- P3N3Br10 [Cm]: PBE+D3 atomic volume 31.0 Å³/atom
- CsBF4 [P4/nmm]: HSE atomic volume 17.8 Å³/atom [experiment: CsBF4 (Pnma): volume 18.12 Å³/atom (diffraction)]
- Mo2 N1 Zn1 [P-6m2]: r²SCAN atomic volume 12.6 Å³/atom
- O3 Ra1 Ti1 [Cmcm]: r2SCANh atomic volume 18.7 Å³/atom
- O4 Ra2 Si1 [C2/m]: r²SCAN atomic volume 17.5 Å³/atom
- As2 F2 O4 Si1 [P-1]: GGA-PBE atomic volume 18.4 Å³/atom
- Ca5 Ir3 N10 Sr2 [P4mm]: r²SCAN atomic volume 16.0 Å³/atom
- Ca1 Cs2 F6 Mg1 [Fm-3m]: GGA-PBE atomic volume 17.1 Å³/atom
- Ca2 La2 O3 Te2 [I4/mmm]: r²SCAN atomic volume 22.5 Å³/atom
- Br3 Li5 O1 [Cmmm]: GGA-PBE atomic volume 18.6 Å³/atom
- RhSiB [F-43m]: r²SCAN atomic volume 12.7 Å³/atom
- La3RuI3 [P-31m]: r2SCAN+rVV10 atomic volume 37.4 Å³/atom [experiment: La3RuI3 (P21/m): volume 36.19 Å³/atom (293 K, diffraction)]
- K3 P1 [P6_3/mmc]: GGA-PBE atomic volume 36.1 Å³/atom
- F7 Fe2 Fr1 [P4/mmm]: r2SCAN+U atomic volume 16.1 Å³/atom
- Ir7 Sc4 Si6 [Im-3m]: GGA-PBE atomic volume 15.4 Å³/atom
- Mo1 Na1 O6 Si2 [P-1]: r²SCAN atomic volume 11.1 Å³/atom